Zr2CuSb3 (P-4m2): theory against experiment

### Volume
| source | value | notes |
|---|---|---|
| r2SCAN+SOC | 22.18 Å³/atom | calculated |
| r2SCAN | 22.18 Å³/atom | calculated |
| LAK | 23.14 Å³/atom | calculated |
| optB88-vdW | 22.47 Å³/atom | calculated |
| r2SCAN+rVV10 | 21.92 Å³/atom | calculated |
| SevenNet-l3i5 (machine-learned potential) | 22.32 Å³/atom | calculated |
| SCAN+rVV10 | 21.59 Å³/atom | calculated |
| HSE06 | 21.93 Å³/atom | calculated |
| PET-MAD-S 1.6 (machine-learned potential) | 22.32 Å³/atom | calculated |
| LDA | 21.1 Å³/atom | calculated |
| PBEsol | 21.4 Å³/atom | calculated |
| PET-OMAD-S (machine-learned potential) | 21.41 Å³/atom | calculated |
| WC | 21.42 Å³/atom | calculated |
| PET-OMat-S (machine-learned potential) | 22.22 Å³/atom | calculated |
| measured | 22.51 Å³/atom | diffraction |

### Lattice constant a
| source | value | notes |
|---|---|---|
| PBEsol | 3.877 Å | calculated |
| r2SCAN | 3.927 Å | calculated |
| measured | 3.94 Å | powder X-ray diffraction |
| measured | 3.94 Å | diffraction |

### Lattice constant c
| source | value | notes |
|---|---|---|
| r2SCAN | 8.632 Å | calculated |
| PBEsol | 8.555 Å | calculated |
| measured | 8.697 Å | powder X-ray diffraction |
| measured | 8.697 Å | diffraction |